{"formula": "Na4SSe", "sg": "P4/mmm", "case": "(101) surface, 3.8 Å film", "xc": "AM05", "surface energy [J/m²]": 0.25}
{"formula": "rhombohedral In2NSb(11-20) slab", "sg": "No. 160", "case": "slab thickness = 7.8 Å", "xc": "PBEsol", "mean distance to the nearest neighbour [Å]": 2.312, "distance between the film's outermost nuclei [Å]": 7.509, "shortest distance between two atoms [Å]": 2.106}
{"formula": "orthorhombic CsCNS(100) slab", "sg": "No. 62", "case": "slab thickness = 12.3 Å", "xc": "PBE", "ionization potential [eV]": 5.54}
{"formula": "In3Ga3S2Se4", "case": "sheet", "xc": "PBEsol", "calculated widest gap near the Fermi level [eV]": 1.797, "calculated gap between filled and empty levels [eV]": 1.797}
{"formula": "rock-salt PbSe", "sg": "Fm-3m", "case": "(001) surface, 15.4 Å film", "xc": "PBE", "remark": "doubtful: it includes the strain energy of another functional's geometry", "surface energy [J/m²]": 0.19}
{"formula": "alpha-GaN", "case": "neutral Ga vacancy (VGa), 36-atom simulation cell", "xc": "PBE", "net spin moment of the cell [μB]": 3, "largest spin moment on one atom [μB]": 0.482}
{"formula": "NiCuAl", "sg": "Cm", "xc": "MACE-MPA-0 (machine-learned potential)", "energy of formation [eV per atom]": -0.28}
{"formula": "rhombohedral InGa2AlS6", "sg": "No. 146", "case": "neutral In-on-Ga antisite defect (InGa) (site 1 of 2), 30-atom simulation cell", "xc": "rev-vdW-DF2", "calculated widest gap near the Fermi level [eV]": 1.195, "calculated gap between filled and empty levels [eV]": 1.195}
{"formula": "Sr2InSbN4", "sg": "C2/m", "case": "(100) surface, 11.6 Å film", "xc": "PBE", "surface energy [J/m²]": 1.55}
{"formula": "tetragonal SrCu2O2", "sg": "No. 141", "case": "N replacing O (NO), dopant: N, 25%", "xc": "rSCAN", "net spin moment of the cell [μB]": 1, "largest spin moment on one atom [μB]": 0.173}
{"formula": "tetragonal Sc2ZnPb(110) slab", "sg": "No. 123", "case": "slab thickness = 7.4 Å", "xc": "PBEsol", "mean distance to the nearest neighbour [Å]": 2.920, "distance between the film's outermost nuclei [Å]": 5.800, "shortest distance between two atoms [Å]": 2.835}
{"formula": "rhombohedral Li2PtOsO6", "sg": "No. 148", "case": "Nb replacing Os (NbOs), 1 in every 4 substituted", "xc": "PET-OMAD-S (machine-learned potential)", "substitution energy [eV]": -5.48}
{"formula": "ScAlN2", "sg": "P4/mmm", "case": "(110) surface, 19.3 Å film", "xc": "r2SCAN", "mean distance to the nearest neighbour [Å]": 2.108, "distance between the film's outermost nuclei [Å]": 17.33, "shortest distance between two atoms [Å]": 1.973}
{"formula": "brookite TiO2", "sg": "No. 61", "xc": "rigid-ion Morse (force field)", "volume [Å³ per atom]": 10.8, "measured": "volume = 10.72 Å³/atom (diffraction)"}
{"formula": "rhombohedral HfGeSi4N8", "sg": "No. 160", "xc": "LDA", "mean electronic relative permittivity": 6.428, "long-wavelength refractive index (mean over directions)": 2.535}
{"formula": "rhombohedral ordered In0.25Ga0.75As", "sg": "No. 160", "case": "Be replacing Ga (BeGa) (site 2 of 3), 1 in every 12 substituted", "xc": "PBE", "lattice constant a [Å]": 4.104, "lattice constant c [Å]": 40.58, "mean distance from the doped site to its 4 nearest neighbours [Å]": 2.335, "change in volume per atom [%]": -2.217}
{"formula": "rhombohedral ScIn3O6", "sg": "No. 146", "case": "neutral In vacancy (VIn) (site 1 of 3), 30-atom simulation cell", "xc": "PBE", "net spin moment of the cell [μB]": 3, "largest spin moment on one atom [μB]": 0.328}
{"formula": "trigonal ordered PtS0.6Se1.4", "sg": "No. 156", "xc": "rev-vdW-DF2", "density of states within about 0.4 eV of the Fermi level [states/eV per atom]": 0.278}
{"formula": "CoFe", "sg": "Cmmm", "case": "(100) surface, 6.9 Å film", "xc": "PBEsol", "mean distance to the nearest neighbour [Å]": 2.363, "distance between the film's outermost nuclei [Å]": 5.509, "shortest distance between two atoms [Å]": 2.340}
{"formula": "monoclinic InGaAlP3", "sg": "No. 8", "xc": "PET-MAD-S 1.6 (machine-learned potential)", "bulk modulus [GPa]": 74}
{"formula": "monoclinic TiSiO4", "sg": "No. 5", "case": "biaxially strained by +0.5% in the (110) plane ({100} in cubic notation)", "xc": "HSE06", "calculated widest gap near the Fermi level [eV]": 5.639, "calculated gap between filled and empty levels [eV]": 5.639}
{"formula": "trigonal MgZn2O3", "sg": "No. 156", "case": "neutral Zn vacancy (VZn) (site 2 of 4), 36-atom simulation cell", "xc": "vdW-DF-cx", "remark": "doubtful: the moment doesn't fit the electron count, so bands are partly filled on this k-mesh", "net spin moment of the cell [μB]": 1.749, "largest spin moment on one atom [μB]": 0.386}
{"formula": "orthorhombic PbSiGe2", "sg": "No. 31", "xc": "PBE", "volume [Å³ per atom]": 27.0}
{"formula": "AlB2-type TaB2", "sg": "No. 191", "case": "P replacing B (PB), doped with 6.25% phosphorus and biaxially strained by +0.75% in the (0001) plane", "xc": "PBE", "density of states within about 0.4 eV of the Fermi level [states/eV per atom]": 0.366}
{"formula": "orthorhombic LaAs3O9", "sg": "No. 20", "case": "neutral O vacancy (VO) (site 5 of 5), 26-atom host supercell, chemical potentials taken from the elemental phases", "xc": "r2SCAN", "remark": "doubtful: it includes the strain energy of another functional's geometry", "defect formation energy [eV]": 1.42}
{"formula": "hcp Re", "sg": "No. 194", "xc": "PBE", "density of states within about 0.2 eV of the Fermi level [states/eV per atom]": 0.787}
{"formula": "orthorhombic ordered Hf0.75Ti0.25O2", "sg": "No. 71", "xc": "PBE", "remark": "doubtful: it includes the strain energy of another functional's geometry", "energy of mixing from TiO2 and HfO2 in the P42/mnm structure [meV/atom]": 16.24}
{"formula": "TaNb2C3", "sg": "Immm", "case": "(001) surface, 19.0 Å film", "xc": "PBE", "work function [eV]": 3.83}
{"formula": "orthorhombic ordered Ge0.25Si0.75", "sg": "No. 63", "case": "neutral Si self-interstitial (Si_i), supercell size: 32 atoms, chemical potential limit: Si-rich", "xc": "LDA", "remark": "doubtful: it includes the strain energy of another functional's geometry", "defect formation energy [eV]": 3.07}
{"formula": "C54 TiSi2(001) slab", "sg": "No. 70", "case": "slab thickness = 4.3 Å", "xc": "PET-MAD-S 1.6 (machine-learned potential)", "surface energy [J/m²]": 1.94}
{"formula": "trigonal ordered Ga0.5Al0.5P(11-20) slab", "sg": "No. 156", "case": "slab thickness = 7.7 Å", "xc": "PBE+D3(BJ)", "electron affinity [eV]": 3.79}
{"formula": "rhombohedral YInTeSe(11-20) slab", "sg": "No. 160", "case": "slab thickness = 6.3 Å", "xc": "PBEsol", "surface energy [J/m²]": 0.59}